First-principles data

At the SevenNet-l3i5 (machine-learned potential) level, Lu2InGaO6 [R3] shows a B0 of 160 GPa.

At the r2SCAN meta-GGA level, MoReTe4 [P-6m2, no. 187] (remark: doubtful: it includes the strain energy of another functional's geometry) shows a formation enthalpy of 0.0 eV per atom.

At the DFT (PBE) level, Pb2NbZrO6 [P4/mmm, no. 123] shows a formation enthalpy of -2.2 eV per atom.

According to PET-OMat-S (machine-learned potential), MgCdZn2O4 [Pm, no. 6] has an atomic volume of 13 Å3/atom.

At the DFT (PBEsol) level, L12 Pd3Au (remark: doubtful) shows an average vF of 2.452 10⁵ m/s.

At the r2SCAN+D3(BJ) level, LiInO2 [P4/nmm, no. 129] (remark: doubtful: it includes the strain energy of another functional's geometry) shows a formation enthalpy of -1.8 eV per atom.

At the MACE-MPA-0 (machine-learned potential) level, Ca2ScNbO6 [P4/mmm, no. 123] (at 3 gigapascals) shows an atomic volume of 13 Å3/atom.

At the DFT (PBEsol) level, InGa2AlAs4 [Pm, no. 6] (+2.4% [010] uniaxial strain) shows an atomic volume of 24 Å3/atom.

According to PBE+D3(BJ), Mo2SSe2Te [P3m1, no. 156] (-1.6% (0001) biaxial strain) has a calculated band gap of 0.5 eV.

At the optB86b-vdW level, MnPd [Pm-3m, no. 221] (remark: not the ground state) shows an atomic volume of 15 Å3/atom. Measurements on MnPd (Pm-3m) find a volume of 15.63 Å³/atom (diffraction).

According to HSE06@PBE, HfZrSi2O8 [I-4m2, no. 119] has a calculated band gap of 7.0 eV.

At the r2SCAN+SOC level, rutile SnO2 [P42/mnm, no. 136] shows an atomic volume of 12 Å3/atom. As measured, it has a volume of 11.92 Å³/atom (diffraction).